- Fe1 Mn1 Sn1 V1 (space group F-43m, no. 216): HISS (remark: doubtful) theoretical smallest direct gap 2.134 eV
- H6 Li2 Mg1 Zn1 (space group R3, no. 146), at 12 GPa: r2SCAN lowest optical phonon at the zone centre (negative if imaginary) 170.4 cm⁻¹, mean electronic relative permittivity 4.580, long-wavelength refractive index (mean over directions) 2.140
- BaLa (space group P-6m2): HSEsol density of states within about 0.2 eV of the Fermi level 1.660 states/eV per atom, shear modulus (Hill average) 6.54 GPa, Young's modulus (Hill average) 17.27 GPa, elastic constant C11 25.81 GPa, elastic constant C12 16.64 GPa, elastic constant C13 6.15 GPa
- Br3 Cl4 Hf2 I1 (space group P1, no. 1): r2SCAN+D3(BJ) (remark: doubtful) hole mass (harmonic mean over directions) 2.438 m_e
- Cu2 Mg1 Pt1 (space group P4/mmm, no. 123): HSE06 volume 13.8 Å³ per atom
- Mg2PbZnSe4 (space group I-42m), on the lattice of Mg2HgZnSe4: PBEsol theoretical smallest direct gap 1.967 eV
- Ba1 Ga6 (space group P4/mmm, no. 123): PET-MAD-S 1.6 (machine-learned potential) formation energy -0.31 eV per atom
- Ca6 S1 Se4 Te1 (space group C2/m, no. 12): HSEsol theoretical band gap 2.73 eV
- Pt2 Sr1 Zr1 (space group P4/mmm, no. 123): HSE06 lowest optical phonon at the zone centre (negative if imaginary) 69.40 cm⁻¹
- quaternary Heusler CrFeCoGe: PET-OMat-S (machine-learned potential) volume 11.6 Å³ per atom
- Na2 S2 Sr1 (space group P-3m1, no. 164): MS2 (remark: doubtful: it includes the strain energy of another functional's geometry) formation energy -1.64 eV per atom
- Ag2 Se1 (space group Pnma, no. 62): PBEsol volume 19.4 Å³ per atom; vs lab value: Ag2 Se1 (P212121): volume = 19.80 Å³/atom (diffraction)
- Ti5In (space group P-62m), -1% biaxial strain in the (0001) plane: LDA theoretical band gap 0.00 eV
- hcp Al (space group P6<sub>3</sub>/mmc, no. 194), +0.8% uniaxial strain along [0001]: r2SCAN lattice constant a 2.823 Å, lattice constant c 4.676 Å, density 2.777 g/cm³, mean distance to the nearest neighbour 2.823 Å, shortest distance from Al to its first shell of neighbours 2.823 Å, longest distance from Al to its first shell of neighbours 2.850 Å; vs lab value: unstrained Al (fcc, Fm-3m): density = 2.7 g/cm³
- A15 V3Pd (space group Pm-3n): PBEsol lowest optical phonon at the zone centre (negative if imaginary) 92.51 cm⁻¹
- Ag2 O4 Rb2 Th1 (space group C2/m, no. 12): r2SCAN theoretical band gap 2.53 eV